Computed values

When gamma-TaNO is calculated with r²SCAN, the cell length a is 13.09 Å, the b is 3.864 Å, the lattice constant c is 6.732 Å, the theoretical density is 8.639 g/cm³, the average nearest-neighbor distance ⟨dNN⟩ is 1.947 Å and the β (conventional cell) is 107.7 deg. In the lab, it shows a = 12.931, b = 3.874, c = 6.698 Å (powder X-ray diffraction, on the paper's own axes).
When ordered HfS0.25Se1.75 [Cm, no. 8] ((100)-plane biaxial strain: -2.4%) is calculated with PBE+D3(BJ), the cell length a is 25.15 Å, the b is 3.617 Å, the lattice constant c is 6.248 Å, the theoretical density is 7.833 g/cm³, the average nearest-neighbor distance ⟨dNN⟩ is 2.618 Å and the d_min(Se–first shell) is 2.645 Å.
We ran r²SCAN on YTaAg3Ga3 [P-4m2, no. 115] ((110)-plane biaxial strain: +1.5%) and found that its cell length a is 4.342 Å, its lattice constant c is 7.938 Å, its theoretical density is 8.911 g/cm³, its average nearest-neighbor distance ⟨dNN⟩ is 2.856 Å, its d_min(Y–first shell) is 3.024 Å and its distance from Y to its farthest first-shell neighbor is 3.127 Å.
We ran r²SCAN on Pb3ZrTi2O9 [Cmmm] and found that its cell length a is 5.678 Å, its b is 17.01 Å, its lattice constant c is 4.032 Å, its theoretical density is 8.123 g/cm³, its average nearest-neighbor distance ⟨dNN⟩ is 2.090 Å and its d_min(Pb–first shell) is 2.505 Å.
When ordered In0.25Ga0.75N [Pm, no. 6] (ε_[010] = -2%, uniaxial) is calculated with GGA-PBE, the cell length a is 5.401 Å, the b is 3.235 Å, the lattice constant c is 5.790 Å, the theoretical density is 6.238 g/cm³, the average nearest-neighbor distance ⟨dNN⟩ is 1.980 Å and the d_min(Ga–first shell) is 1.922 Å.
When Rb3MnO3 [P21/c, no. 14] is calculated with PBE+U, the cell length a is 7.034 Å, the b is 12.05 Å, the lattice constant c is 7.182 Å and the β (conventional cell) is 98.80 deg. In experiments on it, a = 6.924, b = 11.765, c = 7.066 Å (single crystal, single-crystal X-ray diffraction, on the paper's own axes).
We ran GGA-PBEsol on MgZn2O3 [Cc, no. 9] (ε_[001] = -4.5%, uniaxial) and found that its cell length a is 9.719 Å, its b is 5.722 Å, its lattice constant c is 5.865 Å, its theoretical density is 4.813 g/cm³, its average nearest-neighbor distance ⟨dNN⟩ is 1.962 Å and its d_min(Zn–first shell) is 1.963 Å.
We ran PBE+D3(BJ) on InGa5Al2Se8 [P3m1, no. 156] and found that its cell length a is 3.795 Å, its lattice constant c is 32.25 Å, its theoretical density is 4.744 g/cm³, its average nearest-neighbor distance ⟨dNN⟩ is 2.494 Å, its d_min(Ga–first shell) is 2.452 Å and its distance from Ga to its farthest first-shell neighbor is 2.612 Å.
When Cd5ZnS5Se [P3m1, no. 156] (0.5 GPa) is calculated with GGA-PBE, the cell length a is 4.148 Å, the lattice constant c is 20.45 Å, the theoretical density is 4.723 g/cm³, the average nearest-neighbor distance ⟨dNN⟩ is 2.531 Å, the d_min(Zn–first shell) is 2.477 Å and the distance from Zn to its farthest first-shell neighbor is 2.477 Å.
We ran GGA-PBE on HfTiO4 [Pmn21] (at 6 GPa) and found that its cell length a is 3.099 Å, its b is 9.389 Å, its lattice constant c is 4.686 Å, its theoretical density is 7.072 g/cm³, its average nearest-neighbor distance ⟨dNN⟩ is 1.987 Å and its d_min(Ti–first shell) is 1.933 Å. In the lab, HfTiO4 (Pbcn) at ambient pressure shows a density of 7.21 g/cm³.
When ZrTiSi2 [Pmc21] (+1.2% biaxial strain in the (001) plane) is calculated with GGA-PBEsol, the cell length a is 3.745 Å, the b is 5.200 Å, the lattice constant c is 6.673 Å, the theoretical density is 4.990 g/cm³, the average nearest-neighbor distance ⟨dNN⟩ is 2.546 Å and the d_min(Si–first shell) is 2.440 Å.
We ran PBE+D3(BJ) on SnPtS4 [P-3m1, no. 164] ((0001)-plane biaxial strain: +0.75%) and found that its cell length a is 3.643 Å, its lattice constant c is 10.50 Å, its theoretical density is 6.080 g/cm³, its average nearest-neighbor distance ⟨dNN⟩ is 2.492 Å, its d_min(Sn–first shell) is 2.574 Å and its distance from Sn to its farthest first-shell neighbor is 2.574 Å.
We ran GGA-PBE on PrNi2As2 [P4/nmm, no. 129] and found that its cell length a is 4.227 Å and its lattice constant c is 9.488 Å.
When HfMoN2 [P-3m1, no. 164] is calculated with r²SCAN, the cell length a is 2.959 Å, the lattice constant c is 5.751 Å, the theoretical density is 11.52 g/cm³, the average nearest-neighbor distance ⟨dNN⟩ is 2.229 Å, the d_min(Hf–first shell) is 2.240 Å and the distance from Hf to its farthest first-shell neighbor is 2.240 Å.
We ran GGA-PBE on CuAl2-type CrSb2 [I4/mcm] (spins ferromagnetic) and found that its cell length a is 6.545 Å, its lattice constant c is 5.773 Å, its theoretical density is 7.939 g/cm³ and its average nearest-neighbor distance ⟨dNN⟩ is 2.854 Å. Experiment gives CrSb2 (loellingite, Pnnm) a density of 7.24 g/cm³.
When AuScO2 [P63/mmc, no. 194] is calculated with GGA-PBEsol, the cell length a is 3.213 Å, the lattice constant c is 12.13 Å, the theoretical density is 8.391 g/cm³ and the distance from O to its farthest first-shell neighbor is 2.105 Å.